Calculated properties

Task: estimate the DFT (PBEsol) result for ordered ZrSe₀.₇₅S₀.₂₅ (C2).
Answer: ΔEf -1.54 eV atom⁻¹

Task: estimate the SOGGA11-X result for LiAlO₂ (lithium aluminum oxide) (Aem2) (remark: doubtful: it includes the strain energy of another functional's geometry).
Answer: ΔE relative to the I4̄2d configuration 94.74 meV/atom

Q: What does DFT (PBEsol) give for VCo₂Si₃ (vanadium cobalt silicide) (R3m) (+0.5% [0001] uniaxial strain)?
A: The volume per atom is 12.8 Å3/atom.

Task: estimate the r2SCAN meta-GGA result for CoF2 (Pa-3) (spins parallel).
Answer: electronic DOS in a window of about ±0.4 eV centered on the Fermi energy 0.843 states/eV per atom, spin polarization near EF -100 % and maximum atom-resolved spin moment 2.692 μB
When CoF2 (P42/mnm) is measured, the ordered moment is 2.57 μB (for Co, at a low temperature).

Task: estimate the DFT (PBEsol) result for BeCdPb₂As₄ (beryllium cadmium lead arsenide) (I4̄) (-1.2% [110] uniaxial strain).
Answer: electronic DOS in a window of about ±0.2 eV centered on the Fermi energy 0.086 states/eV per atom, strain energy per atom 0.837 meV/atom and σ (uniaxial, tension positive) -0.838 GPa

Task: estimate the rev-vdW-DF2 result for 3R-MoSe₂ (R3m) (+1% [0001] uniaxial strain).
Answer: orientationally averaged effective hole mass (harmonic average) 1.013 m_0, strain energy per atom 0.158 meV/atom and σ (uniaxial, tension positive) 0.393 GPa
Experimentally, MoSe2 (phase not stated) has a hole mass of 0.67 m_e (monolayer, spin-resolved, lighter of two spin-split valence bands).

Task: estimate the PET-MAD-S 1.6 (machine-learned potential) result for Zr₄GeCdC₂ (P6̄m2) (remark: without LO-TO splitting).
Answer: highest-frequency Γ mode without LO–TO splitting 565 1/cm

Q: What does revTPSS give for Sc4Ru3Pd (I4/mmm)?
A: The theoretical electronic band gap is 0.00 eV.